DFT results

hexagonal lithium peroxide, (0001)-plane biaxial strain: -0.75%
functional: DFT-LDA
calculated minimum direct band gap: 2.103 eV
experiment: unstrained LiO (P63/mmc): optical gap 3.0 eV (powder, 295 K, UV/Vis diffuse reflectance)

CdSnO2 in No. 129
functional: DFT-LDA
calculated minimum direct band gap: 1.311 eV

GdCo3B2 in No. 191, +3% axial strain in the [0001] direction
functional: DFT (PBEsol)
DOS near E_F (about ±0.2 eV): 0.617 states/eV per atom
spin polarization around the Fermi energy: 3.49 %
largest on-site spin moment: 6.792 Bohr magnetons
uniaxial stress (tension positive): 6.147 GPa

3R-molybdenum disulphide in No. 160, (0001)-plane biaxial strain: +0.75%
functional: PBE+D3(BJ)
cell parameter a: 3.176 Å
c-axis length: 17.89 Å
ρ: 5.104 g/cm³
average nearest-neighbour interatomic distance: 2.404 Å
minimum first-shell distance around Mo: 2.404 Å
longest Mo–X distance (X = first-shell neighbor): 2.405 Å
experiment: unstrained MoS2 (3R, R3m): density 5.0098 g/cm³ (single crystal); unstrained MoS2 (rhombohedral, R3m): a = 3.16, c = 18.45 Å

rock-salt scandium phosphide in No. 225
functional: DFT (PBEsol)
mean atomic volume: 18.1 Å^3/atom
experiment: volume 18.74 Å³/atom (diffraction)

ordered Mg0.5Cd0.5B2C2 in No. 10
functional: DFT (PBE)
cell parameter a: 4.671 Å
unit-cell parameter b: 2.779 Å
c-axis length: 7.910 Å
ρ: 3.687 g/cm³
average nearest-neighbour interatomic distance: 1.754 Å
lattice angle β of the conventional cell: 91.02 °

ordered ReSe0.75Te1.25 in No. 156
functional: DFT-LDA
remark: doubtful: it includes the strain energy of another functional's geometry
ΔH_f: 0.16 eV/atom

ZnMn2Te4 in Fd-3m, +1.5% biaxial strain in the (111) plane, other dimensions held
functional: DFT (PBE)
total magnetic moment per atom: 1.13 μB/atom